Computed values

Formula	Symmetry	System	Functional	Remark	Result	lab value
Ca4FeGa3O10	#14	-	r²SCAN+U	-	mean Bader basin volume (Ca) 11.6 Å³; mean Bader basin volume (Fe) 7.4 Å³; mean Bader basin volume (Ga) 8.4 Å³; mean Bader basin volume (O) 14.1 Å³	-
CaOsBr6	#12	-	r²SCAN+rVV10	-	electron mass (at 3° from c) 6.2 m_e; electron mass (at 3° from the normal to the bc plane) 11 m_e	-
La12Co5Zn	#71	-	r2SCAN	-	volume 28 Å³ per atom	-
C4H10N4O2	#2	-	HSE06	-	theoretical least direct gap 6.58 eV; theoretical band gap with spin-orbit coupling 6.38 eV	-
K3Yb(PO4)2	#12	-	r2SCAN	-	effective density of valence states at 300 K 1.6e+20 per cm³; distance to the next valence band of its spin 0.07 eV; distance to the valence top of the other spin 0.23 eV	-
K5AgBr6	#12	-	HSE06	-	theoretical band gap 4.4 eV	-
demicheleite-(Br) (BiSBr)	Pnma	-	r²SCAN+rVV10	-	shear modulus 13.2 GPa; Young's modulus 33.9 GPa; Poisson ratio 0.28; density 6.50 g/cm³; hydrostatic bulk modulus 24.6 GPa; universal anisotropy index 0.93	density = 6.83 g/cm³ (298 K, X-ray)
TlPbErCl6	P-31c	-	r²SCAN+rVV10	-	nearest neighbours (Er–Cl) 2.61 Å; nearest neighbours (Pb–Cl) 2.88 Å; nearest neighbours (Tl–Cl) 3.16 Å	-
RbCo2RhCl8	#148	-	r²SCAN+U+rVV10	-	field gradient Vzz (Rb) 3.76 ×10²¹ V/m²; field gradient's asymmetry (Rb) 0.00; quadrupole coupling size (Rb) 12.1 MHz; highest NQR line (Rb) 6.07 MHz; field gradient Vzz (Co) 1.23 ×10²¹ V/m²; field gradient's asymmetry (Co) 0.00	-
CoMoSeO6	P21212	-	r²SCAN+U+rVV10	-	mean Bader charge (Co) 1.47 e; mean Bader charge (Mo) 2.75 e; mean Bader charge (Se) 2.12 e; mean Bader charge (O) -1.06 e	-
ScNiRu2B	#123	-	r2SCAN	-	field gradient Vzz (Sc) -1.22 ×10²¹ V/m²; field gradient's asymmetry (Sc) 0.00; quadrupole coupling size (Sc) 6.51 MHz; highest NQR line (Sc) 1.39 MHz; field gradient Vzz (Ni) 0.88 ×10²¹ V/m²; field gradient's asymmetry (Ni) 0.00	-
C4H12AgNS5	Cc	-	r²SCAN+rVV10 shifted to the HSE06 gap	-	onset of direct absorption at 1 per μm 2.84 eV; theoretical onset above band gap 0.03 eV; onset of direct absorption at 10 per μm 3.42 eV; direct absorption at 589 nm 0.00 per μm; efficiency of an ideal solar cell 0.5 μm thick by direct absorption 6.2 %	-
Sc6Pb5	Ibam	-	r2SCAN	-	absorption of a small sphere in water (400 to 700 nm) 14 μm²/μm³; absorption of a small sphere in water (700 to 1350 nm) 4.7 μm²/μm³	-
RuPt8	#139	-	r2SCAN	-	interband ε2 (3 eV) 13; interband ε2 (5 eV) 4.9	-
LaNi6Cu6	#71	-	r2SCAN	-	electrons per atom (filled shells, La 5d) 2.5; band centre from the Fermi level (filled shells, La 5d) -3.11 eV; electrons per atom (filled shells, La 4f) 0.2; band centre from the Fermi level (filled shells, La 4f) -2.09 eV; electrons per atom (filled shells, Ni 3d) 8.9; band centre from the Fermi level (filled shells, Ni 3d) -1.68 eV	-
C12H17BrO2	#2	-	r²SCAN+rVV10	-	energy above hull 139 meV/atom; cohesive energy 4.57 eV/atom; density 1.64 g/cm³	-
Sr2PdPt3Si4	#115	-	r2SCAN	-	unscreened plasma energy of free electrons 4.71 eV; least unscreened plasma energy over polarisations 2.88 eV; lowest plasmon 16.55 eV; plasmonic quality −ε1/ε2 at 633 nm 0.77; sunlight absorbed by an opaque piece 34 %; daylight through a 10 nm film 39 %	-
TaNiIrGa	I-4m2	193Ir Mössbauer spectrum	r2SCAN	-	isomer shift against Ir metal (Ir) 0.88 mm/s	-
FrGeAt3	#160	-	r²SCAN+rVV10 shifted to the HSE06 gap	-	refractive index at 589 nm (across c) 3.56; refractive index at 589 nm (along c) 2.93	-
Ba2OS	#62	-	r²SCAN+rVV10	elastically unstable	elastic constant (C44) -3.1 GPa; elastic constant (C55) 17.9 GPa; elastic constant (C66) 13.9 GPa	-
Ho3Au3Sb4	#220	-	HSE06	4f levels left out	theoretical least direct gap 1.14 eV; theoretical band gap with spin-orbit coupling 0.87 eV; theoretical least direct gap with spin-orbit coupling 1.02 eV	-
trimagnesium diantimonide	#12	-	r²SCAN+rVV10	-	volume 27 Å³ per atom	Mg3Sb2 (P-3m1): volume = 26.18 Å³/atom (diffraction)
C24H22Na2O12P4	#2	-	r²SCAN+rVV10	-	volume 10 Å³ per atom	-
TaRh6Ir	#123	-	r2SCAN	-	formation energy -0.3 eV per atom	-
VCr2AlB4	#47	-	r2SCAN	-	volume 9 Å³ per atom	-
CaCuAl2	#63	-	r2SCAN	-	interband ε2 (0.5 eV) 32; interband ε2 (0.75 eV) 35; interband ε2 (1 eV) 24; interband ε2 (1.25 eV) 25; interband ε2 (1.5 eV) 18; interband ε2 (2 eV) 19	-
KRu2(P2O7)2	P-1	-	HSE06	-	theoretical least direct gap 0.50 eV	-
Mn3OF5	#12	-	r²SCAN+U	-	bulk over shear modulus 2.90; longitudinal sound speed 6.01 km/s; transverse sound speed 2.92 km/s; mean sound speed 3.28 km/s; Debye temperature 421 K; minimum lattice thermal conductivity 1.2 W/(m K)	-
NaAgCdCl4	#74	-	r²SCAN+rVV10	-	electron density of states mass 0.36 m_e; effective density of conduction states at 300 K 5.3e+18 per cm³; distance to the next conduction band 1.21 eV; hole mass 4.1 m_e; hole density of states mass 11 m_e; effective density of valence states at 300 K 8.7e+20 per cm³	-
TiNb2O6	#5	-	r²SCAN+U	-	states at the Fermi level per eV per atom of its element (Ti 3d) 0.35; states at the Fermi level per eV per atom of its element (Nb 4d) 0.71; states at the Fermi level per eV per atom of its element (O 2p) 0.039	-
Pd6CuTe	#12	-	r2SCAN	-	states at the Fermi level per eV per atom of its element (Pd 4d) 0.37; states at the Fermi level per eV per atom of its element (Cu 3d) 0.15; states at the Fermi level per eV per atom of its element (Te 5s) 0.11; states at the Fermi level per eV per atom of its element (Te 5p) 0.40	-
κ-aluminium trifluoride	-	-	HSE06	-	theoretical band gap 10.1 eV	AlF3 (R-3c): band gap = 11.0 eV (approximate value)